Calculated properties

Calculations on MnFeNi6 [P4/mmm] with PBE yield a lattice constant a of 3.557 Å, a lattice constant c of 7.111 Å, a density of 8.542 g/cm³, a mean distance to the nearest neighbour of 2.500 Å, a shortest distance from Ni to its first shell of neighbours of 2.494 Å and a longest distance from Ni to its first shell of neighbours of 2.536 Å.
Calculations on V3B4 [Immm] (-2% biaxial strain in the (010) plane) with r²SCAN yield a lattice constant a of 2.910 Å, a lattice constant b of 3.065 Å, a lattice constant c of 12.90 Å, a density of 5.659 g/cm³, a mean distance to the nearest neighbour of 1.928 Å and a shortest distance from B to its first shell of neighbours of 1.695 Å. When V3B4 (Immm) is measured, a = 2.982, b = 3.06, c = 13.225 Å (295 K, diffraction, on the paper's own axes). When unstrained V3B4 (Immm) is measured, the density is 5.46 g/cm³ (X-ray).
Calculations on Co<sub>2</sub>Ni<sub>3</sub>Cu<sub>2</sub> [R3m, #160] (ε<sub>biax</sub> = -3% in the (0001) plane) with PBE yield a lattice constant a of 2.426 Å, a lattice constant c of 44.10 Å, a density of 9.332 g/cm³, a mean distance to the nearest neighbour of 2.426 Å, a shortest distance from Cu to its first shell of neighbours of 2.426 Å and a longest distance from Cu to its first shell of neighbours of 2.590 Å.
Calculations on Mn<sub>2</sub>PBr [R3m, #160] (at 6 GPa) with rev-vdW-DF2 yield a lattice constant a of 3.360 Å, a lattice constant c of 20.88 Å, a density of 5.387 g/cm³, a mean distance to the nearest neighbour of 2.336 Å, a shortest distance from P to its first shell of neighbours of 2.173 Å and a longest distance from P to its first shell of neighbours of 2.173 Å.
Calculations on CeB<sub>3</sub>C<sub>3</sub> [R3m, #160] (ε<sub>biax</sub> = +1.5% in the (0001) plane) with PBEsol yield a lattice constant a of 6.114 Å, a lattice constant c of 6.188 Å, a density of 5.187 g/cm³, a mean distance to the nearest neighbour of 1.674 Å, a shortest distance from B to its first shell of neighbours of 1.525 Å and a longest distance from B to its first shell of neighbours of 1.597 Å.
With PBE+U, we obtain for Ca<sub>2</sub>Ni<sub>2</sub>Ta<sub>3</sub>O<sub>10</sub> [Fmm2, #42] a lattice constant a of 5.642 Å, a lattice constant b of 26.87 Å and a lattice constant c of 5.643 Å.
With PBEsol, we obtain for Mg2PdZn [P4/mmm] (-2% uniaxial strain along [110]) a lattice constant a of 3.170 Å, a lattice constant c of 6.438 Å, a density of 5.657 g/cm³, a mean distance to the nearest neighbour of 2.721 Å, a shortest distance from Zn to its first shell of neighbours of 2.796 Å and a longest distance from Zn to its first shell of neighbours of 3.219 Å.
Calculations on Na<sub>2</sub>SO<sub>4</sub>-V with LDA yield a lattice constant a of 5.763 Å, a lattice constant b of 9.553 Å, a lattice constant c of 12.09 Å, a density of 2.836 g/cm³, a mean distance to the nearest neighbour of 1.710 Å and a shortest distance from Na to its first shell of neighbours of 2.275 Å. In the lab, it shows a = 5.868, b = 9.829, c = 12.302 Å (diffraction, on the paper's own axes) and a density of 2.66 g/cm³ (thenardite).
With PBE, we obtain for RuNiAl<sub>2</sub> [P4/mmm, #123] (ε_[001] = +0.8%, uniaxial) a lattice constant a of 2.997 Å, a lattice constant c of 5.766 Å, a density of 6.854 g/cm³, a mean distance to the nearest neighbour of 2.563 Å, a shortest distance from Ru to its first shell of neighbours of 2.563 Å and a longest distance from Ru to its first shell of neighbours of 2.997 Å.
With PBEsol, we obtain for FePtPdNi [Pmmm] (-0.75% biaxial strain in the (010) plane) a lattice constant a of 3.592 Å, a lattice constant b of 3.819 Å, a lattice constant c of 3.778 Å, a density of 13.33 g/cm³, a mean distance to the nearest neighbour of 2.607 Å and a shortest distance from Fe to its first shell of neighbours of 2.607 Å.
With PBE+U, we obtain for CsCoGaF<sub>6</sub> [Imma, #74] a lattice constant a of 7.414 Å, a lattice constant b of 7.477 Å and a lattice constant c of 10.46 Å.
With PBE+D3(BJ), we obtain for BiSbSe<sub>3</sub> [Pnma, #62] (ε_[010] = -3%, uniaxial) a lattice constant a of 11.66 Å, a lattice constant b of 3.931 Å, a lattice constant c of 11.57 Å, a density of 7.104 g/cm³, a mean distance to the nearest neighbour of 2.735 Å and a shortest distance from Sb to its first shell of neighbours of 2.650 Å.
Calculations on Mg<sub>3</sub>PAs [Pmm2, #25] (ε<sub>biax</sub> = +3% in the (001) plane) with PBEsol yield a lattice constant a of 4.358 Å, a lattice constant b of 4.464 Å, a lattice constant c of 6.097 Å, a density of 2.503 g/cm³, a mean distance to the nearest neighbour of 2.643 Å and a shortest distance from P to its first shell of neighbours of 2.617 Å.
With PBE+D3(BJ), we obtain for ice VIII (H<sub>2</sub>O) a lattice constant a of 4.700 Å, a lattice constant c of 6.766 Å, a density of 1.601 g/cm³, a mean distance to the nearest neighbour of 0.991 Å, a shortest distance from H to its first shell of neighbours of 0.991 Å and a longest distance from H to its first shell of neighbours of 0.991 Å. Experimentally, it has a = 4.8, c = 6.99 Å (ice VIII, 110 K, metastable at atmospheric pressure) and a density of 1.5 g/cm³ (ice VIII, 110 K).
With PBE+D3(BJ), we obtain for AsF<sub>5</sub> [I4/m, #87] (at 0.5 GPa) a lattice constant a of 6.410 Å, a lattice constant c of 3.852 Å, a density of 3.565 g/cm³, a mean distance to the nearest neighbour of 1.760 Å, a shortest distance from F to its first shell of neighbours of 1.727 Å and a longest distance from F to its first shell of neighbours of 1.926 Å.
With PBE, we obtain for MnCoTe2S2 [Pm] a lattice constant a of 5.066 Å, a lattice constant b of 3.672 Å, a lattice constant c of 6.025 Å, a density of 6.418 g/cm³, a mean distance to the nearest neighbour of 2.380 Å and a β of the conventional cell of 90.98 °.
Calculations on Sr3HfTi2O9 [P-3m1] with PBEsol yield a lattice constant a of 5.599 Å, a lattice constant c of 6.872 Å, a density of 6.062 g/cm³, a mean distance to the nearest neighbour of 2.116 Å, a shortest distance from Ti to its first shell of neighbours of 1.938 Å and a longest distance from Ti to its first shell of neighbours of 1.964 Å.
Calculations on CdZnO<sub>2</sub> [P4/mmm, #123] with PBE yield a lattice constant a of 3.255 Å, a lattice constant c of 4.586 Å, a density of 7.168 g/cm³ and a mean distance to the nearest neighbour of 2.293 Å.
With PBE, we obtain for tetragonal PbTiO<sub>3</sub> [P4mm, #99] (ε_[110] = +3%, uniaxial) a lattice constant a of 3.905 Å, a lattice constant c of 4.582 Å, a density of 7.205 g/cm³, a mean distance to the nearest neighbour of 2.001 Å, a shortest distance from Ti to its first shell of neighbours of 1.745 Å and a longest distance from Ti to its first shell of neighbours of 1.745 Å. As measured, unstrained PbTiO3 (P4mm) has a density of 7.9 g/cm³ (single crystal). As measured, unstrained PbTiO3 (tetragonal perovskite, P4mm) has a = 3.904, c = 4.152 Å (300 K).
With PBE, we obtain for Ba<sub>2</sub>ZrNbO<sub>6</sub> [P4/mmm, #123] a lattice constant a of 5.914 Å, a lattice constant c of 4.184 Å, a density of 6.295 g/cm³ and a mean distance to the nearest neighbour of 2.242 Å.
Calculations on ZrO<sub>2</sub> [Pca2<sub>1</sub>, #29] (ε<sub>biax</sub> = +1% in the (100) plane) with PBEsol yield a lattice constant a of 5.221 Å, a lattice constant b of 5.105 Å, a lattice constant c of 5.124 Å, a density of 5.993 g/cm³, a mean distance to the nearest neighbour of 2.078 Å and a shortest distance from O to its first shell of neighbours of 2.048 Å. In the lab, ZrO2 (Pca21) shows a = 5.26, b = 5.068, c = 5.077 Å (diffraction, on the paper's own axes). In the lab, unstrained ZrO2 (α, monoclinic, P21/c) shows a density of 5.68 g/cm³ (293 K).
Calculations on ZrWO<sub>5</sub> [Pmn2<sub>1</sub>, #31] (ε<sub>biax</sub> = +1.2% in the (010) plane) with PBEsol yield a lattice constant a of 3.885 Å, a lattice constant b of 3.882 Å, a lattice constant c of 13.55 Å, a density of 5.770 g/cm³, a mean distance to the nearest neighbour of 1.902 Å and a shortest distance from O to its first shell of neighbours of 1.780 Å.
Calculations on Ba<sub>2</sub>Ni<sub>5</sub>Ge<sub>4</sub> [C2/m, #12] with r²SCAN yield a lattice constant a of 12.47 Å, a lattice constant b of 4.030 Å, a lattice constant c of 9.538 Å, a density of 6.774 g/cm³, a mean distance to the nearest neighbour of 2.500 Å and a β of the conventional cell of 118.6 °. In the lab, it shows a = 12.523, b = 4.056, c = 9.503 Å (on the paper's own axes).
Calculations on AlVO<sub>4</sub> [P-42<sub>1</sub>m, #113] (at 8 GPa) with PBEsol yield a lattice constant a of 4.493 Å, a lattice constant c of 5.447 Å, a density of 4.286 g/cm³, a mean distance to the nearest neighbour of 1.788 Å, a shortest distance from Al to its first shell of neighbours of 1.789 Å and a longest distance from Al to its first shell of neighbours of 1.789 Å.